Calculated properties

crystal	space group	case	functional	remark	result	experiment
Dy<sub>3</sub>NiAl<sub>3</sub>Si<sub>2</sub>	P-62m	-	r2SCAN+rVV10	-	volume 18.5 A^3/atom	-
SbSiTe3	R-3	temperature: 300	Boltzmann equation in r2SCAN+rVV10	relaxed again to a c axis 7% shorter than its try's	directionally averaged lattice thermal conductivity κ<sub>L</sub> at 300 K from the r2SCAN phonon BTE 2.05 W/m·K; r2SCAN BTE phonon thermal conductivity κ<sub>ph</sub> in the direction of poorest heat conduction at 300 K 0.76 W/m·K; κ<sub>L</sub>,max/κ<sub>L</sub>,min at 300 K (r2SCAN, BTE) 3.58; average phonon linewidth-to-frequency ratio at 300 K from the Boltzmann transport equation with r2SCAN 1.59 %; r2SCAN BTE coherent share of κ<sub>lat</sub> at 300 K 5.02 %	thermal conductivity 1 W/(m K) (polycrystal, 310 K, less the electrons' part)
Mg<sub>2</sub>W<sub>3</sub>O<sub>8</sub>	P6<sub>3</sub>mc	-	r2SCAN+U	-	bulk modulus 185 GPa	-
ZrMoTe<sub>2</sub>S<sub>2</sub>	P-3m1	-	rev-vdW-DF2	-	formation energy -0.94 eV/atom	-
BeGe4O9	P63	-	HSE06	-	formation energy -1.72 eV/atom	-
Sc<sub>9</sub>Ti<sub>4</sub>N<sub>14</sub>	P-1	(20-3)-oriented surface	r²SCAN	-	work function Φ 2.99 eV	-
TaFeCo4	P3m1	-	r²SCAN	-	magnetic moment 1.51 μB per atom	-
niobium nitride	R-3m	(01-15)-oriented surface	PBEsol	-	work function Φ 3.65 eV	NbN (phase not stated): work function 3.92 eV
Cs<sub>2</sub>TlNiO<sub>3</sub>	P-1	-	r2SCAN+U	-	volume 23.5 A^3/atom	-
NaCa2Ni2V2O8(AsO4)	P21/c	-	r2SCAN+U	-	rigidity modulus 45 GPa; Young's modulus of elasticity 117 GPa	-
NaHgCdInTe<sub>4</sub>	I-4	temperature: 300	Boltzmann equation in r2SCAN	-	directionally averaged lattice thermal conductivity κ<sub>L</sub> at 300 K from the r2SCAN phonon BTE 0.62 W/m·K; r2SCAN BTE phonon thermal conductivity κ<sub>ph</sub> in the direction of poorest heat conduction at 300 K 0.53 W/m·K; κ<sub>L</sub>,max/κ<sub>L</sub>,min at 300 K (r2SCAN, BTE) 1.26; average phonon linewidth-to-frequency ratio at 300 K from the Boltzmann transport equation with r2SCAN 4.51 %; r2SCAN BTE coherent share of κ<sub>lat</sub> at 300 K 12.18 %	-
Y<sub>2</sub>Re<sub>3</sub>In	R-3m	-	revTPSS	-	volume 19.2 A^3/atom	-
germania	P2/m	-	HSE06	-	formation energy -1.65 eV/atom	GeO2 (phase not stated): formation enthalpy -128.1 kcal/mol (298 K, apparently amorphous form, combustion calorimetry)
Rb<sub>2</sub>PdP<sub>2</sub>	Cmcm	carriers: holes, per-atom: 0.1	r²SCAN	-	r2SCAN-calculated critical temperature for superconductivity at a hole doping level of 0.1 per atom 10.4 K; superconducting critical temperature T<sub>c</sub> at a hole doping of 0.1 per atom (anisotropic theory, r2SCAN) 11.0 K; electron-phonon coupling strength calculated with r2SCAN at a hole concentration of 0.1 per atom 1.66; r2SCAN logarithmically averaged phonon energy ħω_log at a doping of 0.1 holes per atom 6.5 meV	-
Ba<sub>3</sub>Si<sub>6</sub>O<sub>6</sub>(CN<sub>2</sub>)<sub>3</sub>N<sub>4</sub>	P3	-	PBE0	-	volume 15.3 A^3/atom	-
CuGaGeSiAs<sub>2</sub>P<sub>2</sub>	P1	(110)-oriented surface	r²SCAN	may be polar	γ<sub>surf</sub> 0.88 J/m²	-
LiZr3TaN6	C2	-	Meep, on r2SCAN with the gap of HSE06	-	wire-grid polarizer extinction ratio at 248 nm 55.8 dB	-
layered lithium chromium oxide	R-3m	temperature: 300	r2SCAN+U	-	four-phonon contribution to the total scattering rate of heat-carrying phonons at 300 K (BTE, r2SCAN+U) 21.1 %; thermal-conductivity-weighted median phonon mean free path Λ<sub>50</sub> at 300 K (Boltzmann transport, r2SCAN with Hubbard U) 17.2 nm	-
Tl<sub>2</sub>MnTeO<sub>6</sub>	P-31c	-	r²SCAN	-	magnetic moment 0.00 μB per atom	-
Zn<sub>2</sub>SiS<sub>4</sub>	I-4	-	r2SCAN+rVV10	or more	highest hole effective mass in any crystal direction 50 m_0	-
Ag6Cd3Sb4Se9S3	P1	-	Boltzmann equation in r2SCAN	-	r2SCAN BTE coherent share of κ<sub>lat</sub> at 300 K 35.79 %; κ<sub>L</sub>,max/κ<sub>L</sub>,min at 300 K (r2SCAN, BTE) 1.14; r2SCAN BTE phonon thermal conductivity κ<sub>ph</sub> in the direction of poorest heat conduction at 300 K 0.41 W/m·K; average phonon linewidth-to-frequency ratio at 300 K from the Boltzmann transport equation with r2SCAN 6.69 %; average lattice thermal conductivity at 300 K (r2SCAN) 0.44 W/m·K	-
NiPtS2Br2	P-3m1	(10-16) surface	r2SCAN+rVV10	-	γ<sub>surf</sub> 0.54 J/m²	-
Ta<sub>4</sub>CN<sub>3</sub>	Pm-3m	-	r²SCAN	-	density 15.04 g/cm3; decomposition energy ΔE<sub>d</sub> (compound minus competing phases) 284 meV/atom; cohesive energy (E<sub>coh</sub>) 7.63 eV/atom; density of states at the Fermi energy 0.39 per eV per atom	-
In<sub>5</sub>As<sub>3</sub>Se<sub>3</sub>	Pmm2	-	r2SCAN+rVV10	-	MFP below which phonons contribute 50% of κ<sub>lat</sub> at 300 K (r²SCAN, BTE) 36.7 nm; isotopically pure average lattice thermal conductivity at 300 K (r2SCAN, BTE) 3.28 W/m·K; four-phonon contribution to the total scattering rate of heat-carrying phonons at 300 K (BTE, r2SCAN) 32.6 %	-